First-principles data

F₆MgZr (space group Fm-3m) | PBE0 | volume per atom: 16 Å³/atom
Au₃CaMn₄O₁₂ (space group Im-3) | r2SCAN+U | calculated band-gap energy: 0.0 eV
IK₃P₂Pd (space group Cmcm) | r2SCAN+rVV10 | mass density: 3.28 g cm⁻³ | energy relative to the most stable decomposition products: 30 meV atom⁻¹ | cohesive energy E_c: 3.15 eV per atom
Mg₄MnO₅ (space group P-6m2) | r2SCAN+U | maximum local moment m_max: 4.19 μB | net magnetization: 0.00 T | energy of the lowest non-ferromagnetic order relative to the ferromagnetic state: -113 meV per magnetic atom
C₁₈CuLu₁₀Mn₁₂ (space group R3m) | DFT-r2SCAN | mass density: 8.91 g cm⁻³ | energy relative to the most stable decomposition products: 98 meV atom⁻¹ | cohesive energy E_c: 5.69 eV per atom | total density of states (TDOS) at E_F: 0.09 per eV per atom
Au₃Rb₃Sb₂ (space group R-3m) | DFT-PBE | mass density: 6.45 g cm⁻³ | energy relative to the most stable decomposition products: -77 meV atom⁻¹ | cohesive energy E_c: 2.57 eV per atom
Li3Mn5N4 (space group Cm) | DFT-r2SCAN | ΔE_f: -0.5 eV per atom
Rb3Bi2Br9 (space group P1) | r2SCAN+rVV10 | mass density: 4.59 g cm⁻³ | cohesive energy E_c: 2.85 eV per atom [experimental value: Rb3Bi2Br9 (phase not stated): density = 4.51 g/cm³ (single crystal)]
LuOCl (space group Pmmn) | DFT-HSE06 | calculated direct band gap: 6.66 eV
Cs3Cu2O3 (space group I4/mmm) | DFT-r2SCAN | mass density: 4.69 g cm⁻³ | energy relative to the most stable decomposition products: 53 meV atom⁻¹ | cohesive energy E_c: 3.37 eV per atom | total density of states (TDOS) at E_F: 0.50 per eV per atom
CLYC (Cl₆Cs₂LiY) | DFT-PBE | volume per atom: 30 Å³/atom [experimental value: volume = 28.82 Å³/atom (diffraction)]
ScMn6Ga4Sn2 (space group P6/mmm) | DFT-r2SCAN | volume per atom: 16 Å³/atom
CdGaInS₄ (space group R3m) | r2SCAN+rVV10 | mass density: 4.38 g cm⁻³ | energy relative to the most stable decomposition products: 87 meV atom⁻¹ | cohesive energy E_c: 3.50 eV per atom [experimental value: CdGaInS4 (trigonal): density = 4.455 g/cm³ (calculated from X-ray cell)]
AtHfN (space group Pmmn) | DFT-HSE06 | calculated direct band gap: 1.94 eV
CrLi₂O₄ (space group Fddd) | DFT-PBE | ΔE_f: -2.1 eV per atom [experimental value: CrLi2O4 (R-3): formation enthalpy = -331.9 kcal/mol (298 K)]
AuPtS₂Tl (space group Pnma) | DFT-HSE06 | calculated band-gap energy: 0.8 eV